formula  symmetry  system  method  remark  result  experiment
Ag2Ga2TeS3  C2  -  HSE06, with r²SCAN's spin-orbit correction  -  computed absorber energy bandgap (E_g) in the photodiode 1.94 eV  -
perovskite strontium chromite  -  -  r2SCAN  -  volumetric mass density 5.63 g/cm³; energy relative to competing phases 21 meV per atom; E_coh per atom 5.42 eV per atom; DOS at the Fermi level 0.44 per eV per atom  -
Ge5Te6(13-1)  #12  -  r2SCAN  -  surface energy σ 0.12 J/m^2  -
zinc-blende beryllium oxide  -  -  HSE06  -  computed energy band gap 8.68 eV  BeO (P63mc): band gap 10.4 eV
SnZnCuAgTe4  #82  temperature: 300  r2SCAN  -  κ_ph ∥ c (300 K, BTE, r2SCAN) 3.20 W/(m K)  -
Zr6ON2(012)  #58  -  r2SCAN  -  surface energy σ 2.18 J/m^2  -
strontium lead nitride Sr7Pb3N2  #53  -  r2SCAN  -  net magnetic moment μ 0.00 Bohr magnetons per atom  -
silicon disulfide (SiS2)  #137  -  the Bethe-Salpeter equation (on r²SCAN's bands)  -  BSE-calculated electron–hole binding energy of the lowest-lying spin-singlet exciton 0.284 eV; E(first non-dark singlet) − E(S_1) 82 meV  -
AgIn2AsSe2  I-4m2  -  HSE06 with spin-orbit coupling where it matters, averaged at 300 K, over all directions  -  avg. m_h* at the HSE06 level 0.58 mₑ  -
yttrium technetium silicide YTcSi  #129  -  r2SCAN  -  volumetric mass density 6.20 g/cm³; energy relative to competing phases 72 meV per atom; E_coh per atom 5.64 eV per atom; DOS at the Fermi level 0.75 per eV per atom  -
B20 RuGe  P213  -  r²SCAN0  -  computed smallest direct gap 1.52 eV; computed band gap in the presence of spin-orbit coupling 1.27 eV; volumetric mass density 10.40 g/cm³; energy relative to competing phases -70 meV per atom  band gap 0.15 eV (B20 cubic, ceramic, electrical resistivity)
FeZn7  Fm-3m  (110) surface  r2SCAN  -  surface energy σ 1.04 J/m^2  -
intermetallic LiSc5Cd6  #71  -  r2SCAN  -  net magnetic moment μ 0.00 Bohr magnetons per atom  -
intermetallic RhPd4  #87  -  r²SCAN, with independent particles  -  imaginary part of the film's refractive index at 365 nm 3.14; n (film, λ = 365 nm) 1.33  -
Sr2NiSe3O9  #2  -  r²SCAN+U  -  largest local moment 1.70 μB; J_s 0.00 T; energy change from FM to the most stable non-FM ordering -1 meV per magnetic atom  -
pyrochlore cadmium pyroantimonate  -  -  HSE06  -  volume per atom 12.4 Å^3/atom  -
germanium monosulfide (GeS)  #63  -  r²SCAN+D4  -  κ_L along a at room temperature (BTE, r2SCAN) 14.70 W/(m K); b-axis lattice thermal conductivity at room temperature from the Boltzmann transport equation with r2SCAN 1.09 W/(m K); κ_ph ∥ c (300 K, BTE, r2SCAN) 9.81 W/(m K); r2SCAN BTE 4ph share of heat-carrying phonon scattering at room temperature 35.0 %; phonon mean free path at 50% cumulative lattice thermal conductivity at room temperature (BTE, r2SCAN) 30.1 nm; isotopically pure average lattice thermal conductivity at room temperature (r2SCAN, BTE) 8.89 W/(m K)  GeS (Pnma): thermal conductivity 2 W/(m K) (single crystal, 298 K, approximate)
barium manganese tantalate (Ba3MnTa2O9)  #164  -  r²SCAN+U  -  G 80 GPa; tensile modulus 203 GPa  -
Cd5TeS4  I-4m2  -  r²SCAN's bands fitted to HSE06's (with spin-orbit coupling)  -  HSE06 band gap of the underlying bands, including spin–orbit coupling 1.16 eV  -
lanthanum gallium nitride La2GaN3  #15  -  r²SCAN+rVV10  -  volumetric mass density 6.99 g/cm³; energy relative to competing phases -33 meV per atom; E_coh per atom 5.65 eV per atom  La2GaN3 (phase not stated): density 6.97 g/cm³ (167 K, calculated from X-ray cell)
Lu3SeS2  #164  -  phonons alone in r²SCAN, at 300 K  -  mean free path of conduction electrons at room temperature with the r2SCAN meta-GGA 2.7 nm  -
zinc beryllium oxide Zn2BeO3  #44  -  r2SCAN  -  r2SCAN high-frequency relative permittivity 3.76  -
intermetallic Ca2Cd5(130)  #72  -  r2SCAN  perhaps lowered by a distortion  surface energy σ 0.60 J/m^2  -
calcium copper vanadium oxide CaCu2V2O8  #2  temperature: 300  r²SCAN+U  without scattering by spins  largest eigenvalue of κ_lat (r2SCAN+U, phonon BTE, T = 300 K) 2.37 W/(m K); orientation-averaged κ_ph at room temperature with all elements monoisotopic (Boltzmann transport, r2SCAN with a Hubbard U correction) 1.90 W/(m K); BTE-calculated LTC along the a axis at room temperature using r2SCAN+U 1.81 W/(m K); b-axis lattice thermal conductivity κ_l at room temperature from Boltzmann transport theory at the r²SCAN+U level 1.78 W/(m K); r²SCAN+U Boltzmann transport lattice thermal conductivity κ_lat along [001] at room temperature 2.34 W/(m K)  -
BaCu2Te2  Pnma  -  r²SCAN, harmonic  -  max. phonon freq. (r2SCAN) 167 cm^-1; lowest r2SCAN frequency of phonon modes that double the primitive cell (negative if imaginary) 17 cm^-1; first phonon band gap edge ratio from r2SCAN (upper/lower, 1 when there is no gap) 1  -
zinc beryllium oxide ZnBeO2  #33  (100) facet  r2SCAN  -  surface energy σ 1.21 J/m^2  -
aluminum molybdenum oxide Al2MoO6  #136  -  Boltzmann equation in r²SCAN  -  proportion of κ_L due to wave-like phonon tunnelling at room temperature (Boltzmann equation, r2SCAN) 6.84 %; lattice thermal conductivity anisotropy ratio κ_max/κ_min at room temperature (BTE, r2SCAN) 1.23; worst-direction phonon thermal conductivity k_ph at room temperature (Boltzmann transport, r2SCAN) 9.76 W/(m K); average frequency-normalised phonon linewidth at room temperature (Boltzmann transport, r2SCAN) 2.13 %; average lattice thermal conductivity at room temperature from the Boltzmann transport equation with r2SCAN 11.28 W/(m K)  -
magnesium zinc sulfide MgZnS2  #33  carriers: electrons  a thermal average over PBEsol's bands (fitted to HSE06's)  -  conduction-band conductivity mass m*_σ based on HSE06 band energies 0.251 mₑ  -
La4P2Br3  P-3m1  -  r2SCAN  -  intrinsic resistivity at 300 K 70.9 micro-ohm cm  -
intermetallic HoNiIn5  #123  -  r²SCAN+rVV10  -  formation energy -0.39 eV per atom  -
thallium silver oxide TlAgO2  #166  -  r2SCAN  -  net magnetic moment μ 0.00 Bohr magnetons per atom  -
radium strontium zirconium oxide RaSrZr2O6  #123  -  r²SCANh  -  computed smallest direct gap 4.93 eV; computed band gap in the presence of spin-orbit coupling 4.63 eV; volumetric mass density 6.70 g/cm³; energy relative to competing phases 24 meV per atom  -